Calculated properties

- PbSi (I-4m2, no. 119): GGA-PBE mean atomic volume 24.7 A^3/atom
- AuPdCo2Ge4 (Pm, no. 6): GGA-PBE mean atomic volume 15.4 A^3/atom
- RbAsF6 (R-3, no. 148): GGA-PBE (remark: doubtful) mean atomic volume 18.6 A^3/atom
- PtPdSi2 (Pmc21), -2% biaxial strain in the (001) plane: GGA-PBE mean atomic volume 15.0 A^3/atom
- ordered GeSe0.4Te0.6 (R-3m, no. 166), at 0.5 gigapascals: TPSS mean atomic volume 24.9 A^3/atom
- orthorhombic ZnSiN2 (Pna2_1, no. 33), -3% strain applied along the [001] axis: PBE+D3 mean atomic volume 10.2 A^3/atom
- CdSnSbBi (R3m), -0.75% biaxial strain in the (0001) plane: PET-OMat-S (machine-learned potential) mean atomic volume 37.8 A^3/atom
- A15 Mo3Ga: GGA-PBE mean atomic volume 15.3 A^3/atom; vs measured: volume 15.05 Å³/atom (45 K, diffraction)
- CuS (P4_2/mmc, no. 131), -0.5% strain applied along the [110] axis: LDA mean atomic volume 17.0 A^3/atom; vs measured: unstrained CuS (P63/mmc): volume 17.01 Å³/atom (diffraction)
- ordered Sn0.25Ge0.75 (P3m1, no. 156), -0.5% strain applied along the [0001] axis: LDA mean atomic volume 24.9 A^3/atom
- AuCuSnBi (P2/m, no. 10), -1.6% strain applied along the [010] axis: MACE-MPA-0 (machine-learned potential) mean atomic volume 22.8 A^3/atom
- ordered Sc0.5Al0.5N (Pmmn, no. 59): PET-MAD-S 1.6 (machine-learned potential) mean atomic volume 9.8 A^3/atom
- AgCuPdSn (R3m, no. 160): GGA-PBEsol mean atomic volume 15.9 A^3/atom
- ScLaBiFeO6 (R3, no. 146), -1.5% strain applied along the [0001] axis: GGA-PBEsol (remark: not the ground state) mean atomic volume 12.6 A^3/atom
- hexagonal Pd2Si, at 7.5 gigapascals: r²SCAN mean atomic volume 13.6 A^3/atom; vs measured: Pd2Si (P-62m) at ambient pressure: volume 13.94 Å³/atom (diffraction)
- YNbO4 (P21), -1% biaxial strain in the (001) plane: TPSS mean atomic volume 12.1 A^3/atom; vs measured: unstrained YNbO4 (C2/c): volume 12.36 Å³/atom (diffraction)
- alpha-Al2S3 (P61): PET-OMAD-S+D3(BJ) (machine-learned potential) mean atomic volume 19.8 A^3/atom
- ordered Sn0.25Si0.75C (P-43m, no. 215), +0.8% strain applied along the [111] axis: GFN1-xTB (tight binding) mean atomic volume 11.8 A^3/atom
- Zr2Nb4C3N3 (P3m1, no. 156): MACE-MPA-0 (machine-learned potential) mean atomic volume 11.5 A^3/atom
- MoReSTe3 (P3m1, no. 156): PBE+D3(BJ) mean atomic volume 21.6 A^3/atom
- beta-SiBr4, -1.5% strain applied along the [001] axis: r2SCAN+D3(BJ) mean atomic volume 33.1 A^3/atom; vs measured: unstrained SiBr4 (P21/c): volume 33.91 Å³/atom (147 K, diffraction)
- SnAl2HfO6 (P4/mmm), at 2 GPa: PET-OMAD-S (machine-learned potential) mean atomic volume 9.9 A^3/atom
- B1 HfC, -1% strain applied along the [001] axis: GGA-PBEsol mean atomic volume 12.1 A^3/atom
- LiF (Fm-3m, no. 225): LDA mean atomic volume 7.4 A^3/atom; vs measured: volume 8.17 Å³/atom (diffraction)
- vacancy-ordered double perovskite Rb2TeCl6 (Fm-3m, no. 225): GGA-PBE mean atomic volume 32.4 A^3/atom; vs measured: volume 29.77 Å³/atom (diffraction)
- ScZr2C3 (I4/mmm, no. 139): LDA mean atomic volume 12.3 A^3/atom
- YIn2N3 (P-3m1): LDA mean atomic volume 12.8 A^3/atom
- CsW2O6 (Fd-3m, no. 227), (001) biaxial strain, ε = -2%: GGA-PBEsol mean atomic volume 14.9 A^3/atom
- delta3-MoN, optimized at 10 GPa from an initial P63mc cell: PET-MAD-S 1.6 (machine-learned potential) mean atomic volume 9.7 A^3/atom; vs measured: MoN (P63mc) at ambient pressure: volume 10.01 Å³/atom (diffraction)
- CaSnHf2O6 (Amm2, no. 38): SevenNet-l3i5 (machine-learned potential) mean atomic volume 14.0 A^3/atom
- Zr4CP4 (I4/mmm, no. 139), (001) biaxial strain, ε = -0.75%: GGA-PBEsol mean atomic volume 23.4 A^3/atom
- corundum-type Ti2O3, (10-10) biaxial strain, ε = +1%: GGA-PBEsol mean atomic volume 10.3 A^3/atom; vs measured: unstrained Ti2O3 (R-3c): volume 10.53 Å³/atom (diffraction)